| Crystal | Space group | Case | Method | Atomic volume [A^3/atom] | experiment |
|---|---|---|---|---|---|
| Cu2SrGeS4 | P3_221 | - | r2SCAN | 20.7 | Cu2SrGeS4 (P32): volume = 20.81 Å³/atom (diffraction) |
| CrSi31O64 | C2 | - | r2SCAN | 14.4 | - |
| C14 Zn2Mg | - | - | r2SCAN | 16.1 | volume = 16.23 Å³/atom (diffraction) |
| Nb2Ge (niobium germanide) | I4/mcm | - | r2SCAN | 17.0 | - |
| Er4SiTe3 | Cmmm | - | r2SCAN | 27.4 | - |
| intermetallic Th2Ru | I4/mcm | nonmagnetic calculation | r2SCAN | 25.5 | - |
| W16Sr7SbO48 | P1 | - | r2SCAN+U | 14.4 | - |
| intermetallic Co5Ga3 | Cmmm | - | r2SCAN | 11.6 | - |
| ordered Mg0.25Cd0.25Zn0.5Se | I-42m | - | HSE06 | 25.3 | - |
| Zn2V4O9 (zinc vanadium oxide) | P-1 | - | r2SCAN+U+rVV10 | 10.0 | - |
| intermetallic LiRhBi2 | P-3m1 | - | r2SCAN | 22.7 | - |
| Sc3Se2S2 | C2/m | - | r2SCAN | 21.3 | - |
| Nd4O4Se3 | Amm2 | - | r2SCAN | 20.1 | volume = 19.66 Å³/atom (293 K, diffraction) |
| BaZn2O3 (barium zinc oxide) | Cmc2_1 | - | r2SCAN | 15.0 | - |
| Pd7Te3 (palladium telluride) | C2/m | - | r2SCAN | 17.9 | - |
| MgRuSb (magnesium ruthenium antimonide) | F-43m | - | r2SCAN+rVV10 | 19.6 | - |